InGdBa2Te5 [Cmc2_1, #36] was studied in r²SCAN+D3, where its volume equals 36.5 Å³/atom. Measurements on InGdBa2Te5 (Cmc21) find a volume of 35.32 Å³/atom (153 K, diffraction).
Within revTPSS, CsCl-type ZnTm is found to have a formation energy of -0.34 eV per atom.
AgTlSe2 [P-31m, #162] was studied in r²SCAN+D3, where its magnetic moment per atom equals 0.00 μB per atom.
Within AM05, dilithium oxide [Fm-3m, #225] is found to have a unit cell dimension a of 4.603 Å. In the lab, it shows a = 4.611 Å (anti-fluorite, 298 K).
Within vdW-DF-cx, B1 yttrium monosulphide is found to have a vL of 5.83 km/s, a shear wave velocity of 3.11 km/s and a Debye characteristic temperature of 350 K. When it is measured, the longitudinal speed of sound is 5.79 km/s (from the elastic constants, on a single crystal), the transverse speed of sound is 3.18 km/s (from the elastic constants, on a single crystal) and the Debye temperature is 358 K (single crystal, calorimetric, low-temperature specific heat).
CaSnSiO5 [C2/c] was studied in revPBE, Reuss's bound, as under hydrostatic pressure, where its B0 equals 96 GPa.
Within BEEF-vdW, CeRhIn5 [P4/mmm] (remark: in its own antiferromagnetic order) is found to have a magnetic moment per atom of 0.00 μB per atom.
CdI2-type cobaltous iodide was studied in r²SCAN, where its calculated minimum direct band gap equals 1.14 eV.
Within vdW-DF3-opt2, B2 AgSc [Pm-3m, #221] is found to have a formation energy of -0.31 eV per atom. When it is measured, the formation enthalpy is -52.5 kJ/mol.
1T-germanium(II) iodide was studied in r²SCAN, where its calculated band gap Eg equals 2.25 eV. Experimentally, it has a band gap of 2.59 eV (optical measurement).
Within OFR2, demicheleite-(Br) (bismuth thiobromide) is found to have a formation energy of -0.60 eV per atom. In experiments on it, the formation enthalpy is -168 kJ/mol (give or take 0.02, at 298 K, from decomposition pressures).
Within BEEF-vdW, Ba2CuTeO6 [C2/m] (remark: it relaxed far from the starting structure) is found to have a site-resolved spin magnetic moment of Cu of 0.54 Bohr magnetons.
Within RPBE, CeTl2P2S7 [P2_1/c, #14] (remark: it relaxed far from the starting structure) is found to have a unit cell dimension a of 10.266 Å, a cell length b of 6.938 Å, a unit cell dimension c of 23.264 Å and an angle between the a and c axes of 112.15 degrees.
Within r²SCAN+D4, xenotime erbium(III) phosphate (remark: 4f levels left out) is found to have a calculated minimum direct band gap of 7.00 eV.
Within r²SCAN+rVV10, caesium bismuth telluride [C2/m, #12] is found to have a unit cell dimension a of 52.026 Å, a cell length b of 4.397 Å, a unit cell dimension c of 14.530 Å and an angle between the a and c axes of 101.23 degrees. As measured, it has a = 51.92, b = 4.402, c = 14.512 Å (single crystal, 293 K, single-crystal X-ray diffraction, on the paper's own axes).
Within r²SCAN, cubic Laves phase Ni2Sc is found to have a unit cell dimension a of 6.845 Å. Measurements on it find a = 6.906 Å (diffraction).
Sr2V3O18Se5 [Pnma, #62] was studied in r²SCAN+D3, where its formation energy equals -1.85 eV per atom.
antifluorite dirubidium sulfide was studied in GGA-PBE, where its formation energy equals -1.01 eV per atom. Measurements on it find a formation enthalpy of -83.2 kcal/mol (298 K).
Within vdW-DF-cx, zircon-type thulium(III) phosphate is found to have a formation energy of -3.17 eV per atom. Experiment gives it a formation enthalpy of -1965 kJ/mol (powder, 298.15 K, oxide-melt solution calorimetry).
Within PBE+U, spinel disilver tungstate is found to have a unit cell dimension a of 9.497 Å. Experiment gives it a = 9.35 Å (powder).
Within HSE06+D3, orthoferrite YbFeO3 [Pnma] (remark: in its own antiferromagnetic order) is found to have a magnetic moment per atom of 0.00 μB per atom. In the lab, it shows a saturation moment per atom of 0.009 μB (orthoferrite, in a saturating field, weak ferromagnetic moment of canted antiferromagnet).
Within vdW-DF3-opt2, NbRh3 [Pm-3m] is found to have a B0 of 269 GPa.
Within rVV10, VOCl [Pmmn] is found to have a unit cell dimension a of 3.330 Å, a cell length b of 3.747 Å and a unit cell dimension c of 7.866 Å. Measurements on VOCl (Pmmn) find a = 3.78, b = 3.3, c = 7.91 Å (orthorhombic layered oxyhalide (FeOCl type), on the paper's own axes).
Ba2YInSe5 [Cmc21] was studied in r²SCAN0, where its unit cell dimension a equals 4.276 Å, its cell length b equals 18.977 Å and its unit cell dimension c equals 13.417 Å. Experiment gives Ba2YInSe5 (Cmc21) a = 4.252, b = 18.74, c = 13.271 Å (153 K, diffraction, on the paper's own axes).